Computed values

Experimentally, BaCu2GeS4 (trigonal) has a density of 4.473 g/cm³ (from lattice parameters, X-ray).
Task: estimate the r2SCAN+rVV10 result for BaCu2GeS4 in #152.
Answer: density 4.53 g/cm³, energy above competing phases -1 meV/atom and cohesive energy 4.33 eV/atom

Task: estimate the DFT-r2SCAN result for the (101) surface of Pd2Si in I4/mmm.
Answer: surface energy 1.08 J/m2

Q: What does DFT-r2SCAN give for the (10-10) surface of Cu18Sc17InO36 in P-3m1?
A: The surface energy is 0.92 J/m2.

Q: What does G₀W₀@r2SCAN (with r2SCAN's spin-orbit coupling added) give for InSbSe in Pm?
A: The calculated least direct gap by G0W0 with spin-orbit coupling is 1.83 eV and the calculated excess of the least direct gap over the band gap by G0W0 with spin-orbit coupling is 0.27 eV.

Q: What does DFT-r2SCAN give for ScNb4C4 in #12?
A: The volume is 12.5 Å³/atom.

When BaSi2 (Pnma) is measured, the bulk modulus is 27.94 GPa (powder, high-pressure X-ray diffraction).
Task: estimate the DFT-r2SCAN result for orthorhombic barium silicide.
Answer: bulk modulus 34 GPa

Q: What does r2SCAN+U+rVV10 give for Sr7CaMnTi7O24 in R3m?
A: The formation energy is -3.36 eV/atom.

Q: What does r2SCAN, harmonic give for V3Cr2 in #139?
A: The lowest optical phonon at Γ (negative if imaginary) by r2SCAN is 127 cm⁻¹, the highest phonon at Γ without the LO shift by r2SCAN is 292 cm⁻¹, the lowest phonon among the waves that double the cell (negative if imaginary) by r2SCAN is 52 cm⁻¹, the most imaginary phonon (negative, or 0 if there is none) by r2SCAN is 0 cm⁻¹, the top of the phonon spectrum by r2SCAN is 296 cm⁻¹ and the mean phonon frequency by r2SCAN is 224 cm⁻¹.

Task: estimate the a search for surface states (r2SCAN) result for BaMg3GeN4 in Cm (remark: a learned potential puts a cut that couldn't be used 0.33 J/m² lower).
Answer: calculated reach of empty surface states into the gap 0.35 eV and calculated reach of filled surface states into the gap 0.30 eV

Task: estimate the r2SCAN+rVV10 result for the (0001) surface of Sr3(BO3)2 in R-3c.
Answer: surface energy 0.74 J/m2

Task: estimate the DFT-r2SCAN result for La28Pd11Ga in Cm (remark: the magnetic order is undecided).
Answer: largest atomic moment 0.16 μB, magnetisation 0.00 T and size of the spin polarisation at Fermi level 1 %

Task: estimate the DFT-r2SCAN result for Ba3W2O9 in #167.
Answer: elongation of the equilibrium shape 1, flatness of the equilibrium shape 1.451, share of the equilibrium shape on its main form of face 73 %, mean surface energy of the equilibrium shape 0.49 J/m², formation energy of a 5 nm particle -2.855 eV per atom and sphericity of the equilibrium shape 0.87

Q: What does r2SCAN+rVV10 give for K3Mg2F7 in I4/mmm?
A: The bulk modulus is 65 GPa.

Q: What does DFT-r2SCAN give for a (110)-oriented Nb6ReAu surface in #200?
A: The surface energy is 2.75 J/m2.

Task: estimate the DFT (LDA) result for the point defect Al(i) in Hf2InN in #194.
Answer: binding energy of one added Al atom -2.80 eV, voltage for one added Al atom -0.93 V, volume that one added Al atom takes up 13.2 Å³ and change of the cell's net moment with one Al atom added 0.00 μB

Task: estimate the DFT-r2SCAN result for Ni6CuAl in #123.
Answer: bulk modulus 203 GPa

Q: What does the study of doping limits (r2SCAN+rVV10, against HSE06's band edges) give for thallium antimony ditelluride in #166?
A: The n-type doping limit below the conduction-band bottom is -0.01 eV and the p-type doping limit above the valence-band top is -0.48 eV.

Task: estimate the r2SCANh result for K2AgAs in #63.
Answer: net magnetic moment 0.00 μB/atom

Task: estimate the DFT-r2SCAN result for the (211) surface of Nb4CoSi in P4/mcc (no spin).
Answer: surface energy 2.53 J/m2

Task: estimate the the study of a defect (r2SCAN+rVV10, along one configuration coordinate) result for the point defect Cd(In) in In2Se5 in #12.
Answer: room-temperature width of the acceptor's emission band 0.26 eV

Task: estimate the r2SCANh result for Y8MnSc18N27 in #12 (remark: the magnetic order is undecided).
Answer: net magnetic moment 0.07 μB/atom

Q: What does r2SCAN+rVV10 give for Na6ScTa3Si6O24 in #1?
A: The formation energy is -2.95 eV/atom.

In experiments on SnWO4 (Pnna), the band gap is 1.7 eV (α (orthorhombic), indirect, approximate).
Task: estimate the DFT-HSE06 result for tin(II) tungstate in #52.
Answer: calculated band gap 1.87 eV

Task: estimate the DFT-r2SCAN result for sulvanite Cu3NbTe4 in P-43m.
Answer: volume 26.5 Å³/atom